Simulation summary

r²SCAN predicts that tetragonal lead diselenide (PbSe<sub>2</sub>) (space group P4<sub>2</sub>/mnm) has a volume per atom of 31.0 A^3/atom.

GGA-PBE gives tetragonal IrLaSi<sub>3</sub> (space group I4mm) a volume per atom of 18.3 A^3/atom. Measurements on IrLaSi3 (I4mm) find a volume of 18.04 Å³/atom (diffraction).

PBE+D2 predicts that antifluorite lithium sulfide (space group Fm-3m) (pressurized to 3 GPa) has a volume per atom of 14.5 A^3/atom. In experiments on Li2S (Fm-3m) at ambient pressure, the volume is 15.62 Å³/atom (diffraction).

MS2 predicts that cubic CaNaF<sub>3</sub> (space group Pm-3m) has a volume per atom of 17.1 A^3/atom.